Computed values

formula, space group, case, method, result, observed
fergusonite LaNbO4, C2/c, "(110) surface, 14.6 Å film", HSE06, computed smallest direct gap 5.333 eV, "bulk LaNbO4 (monoclinic fergusonite, C2/c): band gap 4.35 eV (powder, UV-vis diffuse reflectance)"
ZnSiO3, "R3m, No. 160", -, optPBE-vdW, computed smallest direct gap 2.681 eV, -
NaCl-type BaPo, -, -, sX-LDA, computed smallest direct gap 2.124 eV, -
In2S3, "P21/m, No. 11", "(100) slab, 12.4 Å thick layer", HSE06, computed smallest direct gap 2.172 eV, "bulk In2S3 (β, I41/amd): smallest direct gap 2.03 eV (300 K, optical)"
KCaClBr2, "Cmcm, No. 63", "(100) slab, 8.4 Å thick layer", HISS+SOC, computed smallest direct gap 5.141 eV, -
ordered In0.5Ga1.5NAs, "P3m1, No. 156", "(11-20) slab, 5.4 Å thick layer", HSE06, computed smallest direct gap 1.491 eV, -
Cs2NiPo2, "Immm, No. 71", "(010) slab, 8.4 Å thick layer", r2SCAN+rVV10, computed smallest direct gap 0.897 eV, -
Ga2Al2NP3, "R3m, No. 160", "(11-20) slab, 7.3 Å thick layer", HSE06, computed smallest direct gap 2.420 eV, -
Al2O3, "P21/c, No. 14", "(010) slab, 12.0 Å thick layer", rVV10, computed smallest direct gap 3.264 eV, "bulk Al2O3 (sapphire, R-3c): band gap 9.0 eV"
NaN3, R-3m, "(11-20) surface, 10.9 Å film", HSE03, computed smallest direct gap 5.000 eV, -
ordered Mg0.25Cd0.25Zn0.5Se, "Cm, No. 8", "(010) slab, 6.2 Å thick layer", HISS, computed smallest direct gap 3.269 eV, -
Sc2BiSbTe6, Pm, -, HSEsol, computed smallest direct gap 1.169 eV; hole eff. mass (directional harmonic avg.) 0.544 m_0, -
Tl3Cd2I7, Pbam, -, r²SCAN, computed smallest direct gap 2.202 eV, -
TiSiO4, "P-421m, No. 113", "(100) slab, 8.7 Å thick layer", TM, computed smallest direct gap 2.285 eV, -
Ca2Ti3O8, "C2/m, No. 12", -, HSE06, computed smallest direct gap 4.711 eV, -
Ga2AlB2As5, "R3m, No. 160", -, HSE06, computed smallest direct gap 0.932 eV; hole eff. mass (directional harmonic avg.) 0.207 m_0, -